{"formula": "BaSrZr2Nb2Ge2O2", "sg": "P4/nmm", "case": "(001) surface", "xc": "r2SCAN meta-GGA", "surface energy [J/m²]": 0.4}
{"formula": "IrRuFeGe", "sg": "F-43m", "xc": "r2SCAN meta-GGA", "net moment [μB per atom]": 1.1}
{"formula": "Ta2TiSc2Si4", "sg": "Pnma", "xc": "r2SCAN meta-GGA", "calculated band gap [eV]": 0.0}
{"formula": "barium disulfide", "sg": "C2/c", "xc": "r²SCAN+rVV10", "volume [Å³ per atom]": 29, "measured": "volume 29.04 Å³/atom (diffraction)"}